Calculated properties

Compound	Symmetry	System	Theory	Atomic volume [Å^3/atom]	experimental value
PbSiF6	R3	-	DFT-PBE	15.8	-
Mn₂NaO₆Sb	C2/m	-	DFT-r2SCAN	13.5	-
Cl₆MgMn₂	C2/m	-	r²SCAN+rVV10	22.4	-
Mn2TaO6	P42nm	-	r²SCAN+U	10.5	-
CdCr2Te4	Fd-3m	-	r²SCANh	28.4	-
F₆HgNa₂Pd	P2₁/c	-	DFT-r2SCAN	13.9	-
Cr₃Fe₂S₆	R3̄	-	DFT-PBE	15.5	-
EuAg4Al	P-6m2	-	DFT-r2SCAN	20.9	-
Au₂BaO₂	I4₁/amd	-	DFT-r2SCAN	19.2	-
Be₃Si₃Ti₄	Amm2	-	DFT-r2SCAN	13.0	-
B₄C₄GdY	P4/m	-	DFT-r2SCAN	10.3	-
CuMn₂O₆Y	Pmn2₁	-	DFT-r2SCAN	10.1	-
AgC₂K₂N₂	P1̄	-	DFT-r2SCAN	28.6	-
Li₁₃Sb₃Te₂	I4/mmm	-	DFT-PBEsol	18.9	-
B19 MoIr	Pmma	-	DFT-r2SCAN	14.8	volume 14.64 Å³/atom (diffraction)
Ba3Cr2O8	R-3m	-	DFT-PBE	16.1	volume 15.74 Å³/atom (diffraction)
BaCsFe₄P₄	P4/mmm	-	DFT-r2SCAN	20.7	-
Sr2LaFe3O9	P-3m1	-	DFT-r2SCAN	11.5	-
Sc7Tl3	Immm	-	DFT-r2SCAN	23.2	-
SrCo2H6	P4/mmm	-	DFT-r2SCAN	9.1	-
AlBa₂CuMn₂P₄	P4₂/nmc	-	DFT-r2SCAN	20.8	-
S₂ScYb	R3̄m	-	DFT-r2SCAN	19.3	-
Sc2GaAl	Amm2	-	DFT-r2SCAN	19.8	-
Y4GeTe4	P-3m1	-	r²SCAN+rVV10	31.2	-
CuTe₂Y	P6₃mc	-	DFT-r2SCAN	28.3	-
BrMn₂NiO₄	P4/nmm	-	DFT-PBE	16.3	-
CsMnO₄V	P1	-	r²SCAN+U	20.9	-
EuO₈P₂Si	R3̄	-	DFT-r2SCAN	11.1	-
Ga₂Gd₆Pd	Immm	-	DFT-r2SCAN	27.2	-
Ba₂F₆Zn	Fm3̄m	-	DFT-HSE06	15.3	-
Be₁₆Co₆V	Fd3̄m	no spin	DFT-r2SCAN	9.0	-
O₇P₂V	P2₁	-	DFT-r2SCAN	12.6	volume 12.38 Å³/atom (diffraction)